zircon-type GdVO₄ was studied in r²SCAN+D4, where its calculated least direct gap equals 3.39 eV.
L12 YPd3 (Pm-3m) (on the r2SCAN structure) was studied in RPA, where its formation energy equals -0.9 eV per atom. Experimentally, it has a formation enthalpy of -316 kJ/mol (give or take 0.067, by direct synthesis calorimetry).
K₂FeGe₃Se₈ (P2₁, No. 4) was studied in vdW-DF3-opt2 (remark: in its own antiferromagnetic order), where its magnetic moment equals 0.0 μB per atom.
Within vdW-DF3-opt2, Tl2Hg3Se4 (C2/c) is found to have a lattice constant a of 12.064 Å, a lattice constant b of 7.028 Å, a lattice constant c of 13.334 Å and a cell angle β of 116.79 degrees.
rock salt UO was studied in vdW-DF2, where its formation energy equals -2.7 eV per atom.
Within BLYP, LaCuOTe (P4/nmm, No. 129) is found to have a volume of 22 Å³ per atom.
covellite CuS (P6₃/mmc, No. 194) was studied in B3LYP, where its calculated band gap equals 0.0 eV.
NdPO4 (P21/c) was studied in PBE (remark: of the electrons alone, at long wavelengths), where its refractive index equals 1.87 and its birefringence equals 0.0830. As measured, it has a refractive index of 1.86 (monazite, at 589 nm, greatest principal value, natural mineral).
Within vdW-DF-cx, L12 PdCu₃ is found to have a lattice constant a of 3.669 Å. When PdCu3 (Pm-3m) is measured, a = 3.722 Å (L1_2).
Within HSE06 with spin-orbit coupling, B₄C (Cm, No. 8) (r2SCAN-optimized structure) is found to have a calculated least direct gap of 4.15 eV. When B4C (R-3m) is measured, the band gap is 2.09 eV (boron carbide, exact stoichiometry not stated; later revised value).
Within revPBE, URu₂Si₂ (I4/mmm, No. 139) is found to have a volume of 17 Å³ per atom. Measurements on it find a volume of 17.16 Å³/atom (diffraction).
Within r²SCAN+rVV10, corrected for spin-orbit coupling, red lead (Pb₃O₄) is found to have a calculated least direct gap of 1.54 eV.
Within PBE, spinel MnCr2S4 (Fd-3m) is found to have a lattice constant a of 10.043 Å. Experiment gives it a = 10.07 Å (spinel).
Within r2SCAN, V₂GeC (P6₃/mmc, No. 194) is found to have a lattice constant a of 3.003 Å and a lattice constant c of 12.023 Å. Experiment gives V2GeC (P63/mmc) a = 3, c = 12.25 Å (MAX phase).
Mg₁₀Si₃O₁₄(OH)₄ (Pnn2, No. 34) was studied in HSEsol, where its formation energy equals -2.7 eV per atom. Experiment gives Mg10Si3O14(OH)4 (superhydrous B, Pnnm) a formation enthalpy of -9328 kJ/mol (298 K, drop-solution calorimetry).
In4(P2S6)3 (P21/c) was studied in PBEsol, where its formation energy equals -0.4 eV per atom.
Within r2SCAN, titanite-type CaSi₂O₅ (C2/c, No. 15) is found to have a cohesive energy of 6.30 eV per atom.
Na₂In₂GeS₆ (Cc, No. 9) was studied in PBEsol, where its volume equals 25 Å³ per atom. In the lab, it shows a volume of 25.07 Å³/atom (293 K, diffraction).
spinel FeV₂O₄ was studied in PBEsol, where its spin moment of Fe equals 2.99 μB and its spin moment of V equals 1.40 μB. Measurements on it find an ordered moment of 0.85 μB (spinel, for V).
Within LDA, Co₄Nb₂O₉ (P3̄c1, No. 165) is found to have a formation energy of -1.9 eV per atom.
Within r²SCANh, wolframite-type FeWO₄ is found to have a calculated band gap of 1.6 eV.
Within optB86b-vdW, rhombohedral Sm is found to have a longitudinal speed of sound of 3.04 km/s, a transverse speed of sound of 1.75 km/s and a Debye temperature of 181 K. When it is measured, the longitudinal speed of sound is 2.89 km/s, the transverse speed of sound is 1.64 km/s and the Debye temperature is 169 K (low-temperature limit).
CsSbS₂ (P2₁/c, No. 14) was studied in r2SCAN, where its volume equals 34 Å³ per atom. In the lab, it shows a volume of 32.64 Å³/atom (diffraction).
rock salt UN was studied in BEEF-vdW, with its ensemble's spread, where its formation energy equals -1.3 eV per atom. Measurements on UN (Fm-3m) find a formation enthalpy of -294.6 kJ/mol (298 K).